Calculated properties

SevenNet-l3i5 (machine-learned potential) gives ordered In0.25Al0.5Ga0.25P0.75Sb0.25 [P1, No. 1] an elastic Debye temperature of 337.0 K.
When Co (Fm-3m) is measured, the Debye temperature is 410 K (cubic). DFT (LDA) gives Co [Fm-3m] an elastic Debye temperature of 558.9 K.
DFT-PBEsol predicts that the yttrium indium gallium oxide YInGa2O6 [P-3m1, No. 164] has an elastic Debye temperature of 509.2 K.
SevenNet-0 (machine-learned potential) gives AgNaO [P4/mmm] an elastic Debye temperature of 301.4 K.
PET-MAD-S 1.6 (machine-learned potential) predicts that the gallium aluminum nitride Ga4Al3N7 [R3m, No. 160] has an elastic Debye temperature of 729.9 K.
PET-OMat-S (machine-learned potential) predicts that Al3PAs2 [Imm2, No. 44] has an elastic Debye temperature of 420.4 K.
r2SCAN+rVV10 predicts that γ′-Ni3Ga has an elastic Debye temperature of 470.1 K.
MACE-MPA-0+D3(BJ) (machine-learned potential) predicts that ordered Ga0.2Al0.8P [Imm2, No. 44] has an elastic Debye temperature of 484.8 K.
As measured, GaN (P63mc) has a Debye temperature of 653 K (single crystal, from elastic constants, average of measured single-crystal elastic constants). DFT-PBEsol gives wurtzite GaN [P63mc, No. 186] an elastic Debye temperature of 616.4 K.
DFT (LDA) gives ordered Ga0.5In0.5P0.5Sb0.5 [Pmm2, No. 25] an elastic Debye temperature of 274.9 K.
DFT-PBEsol gives ordered Hg0.5Zn0.5S [P3m1, No. 156] an elastic Debye temperature of 226.5 K.
DFT-PBEsol predicts that Ca2SiO4 [P21/c] has an elastic Debye temperature of 526.0 K.